{"formula": "LiCuIn2Te4", "sg": "I-4", "case": "+3% biaxial strain in the (001) plane", "xc": "GGA-PBEsol", "out-of-plane strain ε⊥ for the (001) orientation [%]": -3.576}
{"formula": "Al₃PAs₂", "sg": "No. 156", "xc": "revTPSS", "orientationally averaged effective hole mass (harmonic average) [m₀]": 0.316}
{"formula": "Ti2PdNiSi4", "sg": "Pm", "case": "+4.5% shear strain between [010] and [001]", "xc": "rSCAN", "remark": "doubtful", "electronic density of states near the Fermi level (within about 0.2 eV) [states/eV per atom]": 0.282}
{"formula": "SiGe", "sg": "No. 187", "xc": "r²SCAN", "bulk modulus B0 [GPa]": 84}
{"formula": "tetradymite-type Sb2SeTe2", "sg": "R-3m", "case": "+2.25% biaxial strain in the (0001) plane, other dimensions held", "xc": "MACE-MPA-0+D3(BJ) (machine-learned potential)", "remark": "without LO-TO splitting", "ω_max(Γ) [cm-1]": 172, "experimental value": "unstrained Sb2SeTe2 (rhombohedral tetradymite-type, R-3m): highest zone-centre phonon = 168 cm⁻¹ (300 K, polarised micro-Raman)"}
{"formula": "IrCu3", "sg": "C2/m", "xc": "GGA-PBEsol", "formation enthalpy [eV/atom]": 0.10}
{"formula": "iron scandium indium sulfide Fe₂ScIn₃S₈", "sg": "No. 166", "case": "+1.5% biaxial strain parallel to (0001), zero out-of-plane strain", "xc": "GGA-PBE", "electronic density of states near the Fermi level (within about 0.4 eV) [states/eV per atom]": 0.392, "spin polarisation in the vicinity of the Fermi level [%]": -98.34, "highest spin moment of any atom [μ_B]": 3.303, "ΔE vs. the undeformed cell [meV/atom]": 4.763, "mean in-plane stress (negative in compression) [GPa]": 2.375}
{"formula": "lead zirconium oxide PbZrO₃", "sg": "No. 62", "case": "+3% strain along [010], no Poisson relaxation", "xc": "GGA-PBE", "remark": "doubtful", "orientationally averaged effective hole mass (harmonic average) [m₀]": 0.810}